Simulation summary

- ScI3 (P63/m), started as P63: r2SCAN+D3(BJ)+SOC cell volume per atom 41.9 Å³ per atom
- monoclinic LaYFe2CSi2 (Cm), uniaxially strained by -1.2% along [010]: HSE03 cell volume per atom 16.2 Å³ per atom
- tetragonal ordered Mg0.25Cd0.5Zn0.25Se (P-42m): AM05 cell volume per atom 26.3 Å³ per atom
- hcp Ga: r2SCAN-L cell volume per atom 18.3 Å³ per atom [measured: Ga (Cmcm): volume = 18.68 Å³/atom (257 K, diffraction)]
- trigonal Ba2CaO3 (P-3m1): GGA-PBEsol cell volume per atom 18.2 Å³ per atom
- ZrCl2 (Fmm2): r2SCAN+rVV10 cell volume per atom 21.6 Å³ per atom [measured: ZrCl2 (R3m): volume = 21.33 Å³/atom (diffraction)]
- Hf2Rh6C (Fm-3m): PET-OMat-S (machine-learned potential) cell volume per atom 14.3 Å³ per atom
- tetragonal CdSn2S3 (I4/mmm): r²SCAN cell volume per atom 23.7 Å³ per atom